Calculated properties

monoclinic BrCs2IO6 (Cm, monoclinic); DFT-PBEsol; hole mass (harmonic mean over directions): 1.175 m_e; shear modulus (Hill average): 12.65 GPa; Young's modulus (Hill average): 31.52 GPa; Poisson's ratio (Hill average): 0.246; longitudinal speed of sound in a polycrystal: 2.790 km/s
monoclinic Cd3Mg3S4Se2 (Cm, monoclinic); DFT-PBEsol; formation energy: -0.94 eV/atom
Mg3ZnO4 (Pmmm), -3% uniaxial strain along [100], other dimensions held; DFT-PBEsol; lowest optical phonon at the zone centre (negative if imaginary): 162.9 cm⁻¹; mean electronic relative permittivity: 3.574
WMo3Te8 (Pmm2); DFT (LDA) (remark: doubtful: it includes the strain energy of another functional's geometry); formation energy: -0.24 eV/atom
InMn2AlSn2 (P4mm), spins alternating (100) planes; DFT-PBE; density of states within about 0.4 eV of the Fermi level: 0.593 states/eV per atom; largest spin moment on one atom: 3.065 μB; energy relative to the ferromagnetic start: 4.18 meV per Mn atom
orthorhombic Cr2HfW2Zr (Imm2, orthorhombic); SevenNet-0 (machine-learned potential); shear modulus (Hill average): 42.37 GPa; Young's modulus (Hill average): 118.6 GPa
Al3PAs2 (P3m1); PBE+D3(BJ) (remark: doubtful: it includes the strain energy of another functional's geometry); formation energy: -0.47 eV/atom
ZnSiO3 (R32), +1% biaxial strain in the (0001) plane; MACE-MPA-0 (machine-learned potential); volume: 9.3 Å³/atom; vs lab value: unstrained ZnSiO3 (C2/c): volume = 11.05 Å³/atom (diffraction)
omeiite (As2Os), (010) biaxial strain, ε = +1.5%; DFT (LDA); calculated smallest direct gap: 0.797 eV
NaLaFeTaO6 (F-43m); DFT-PBEsol; volume: 11.3 Å³/atom
rhombohedral Br2LaP2Ta (R-3m, rhombohedral), in the unit cell of LaTaP2Cl2; DFT-HSE06; calculated band gap: 0.22 eV
tetragonal CdMnTe2 (P4/mmm, tetragonal); DFT-r2SCAN (remark: not the ground state); net magnetic moment: 1.23 μB/atom
WZ AsIn; PBEsol0; calculated band gap: 0.98 eV; vs lab value: AsIn (wurtzite, P63mc): band gap = 0.44 eV (nanostructure, 300 K, polarized photocurrent spectroscopy)
trigonal As2Ga5InSb4 (P3m1, trigonal); AM05 (remark: doubtful: it includes the strain energy of another functional's geometry); formation energy: -0.17 eV/atom
trigonal Cs2Li2Se3Te (P3m1, trigonal), under an applied pressure of 0.5 GPa; PET-OMat-S (machine-learned potential); volume: 35.4 Å³/atom
CrVO4-type O4PV, (001) biaxial strain, ε = -1.5%; DFT-PBEsol; net magnetic moment: 0.33 μB/atom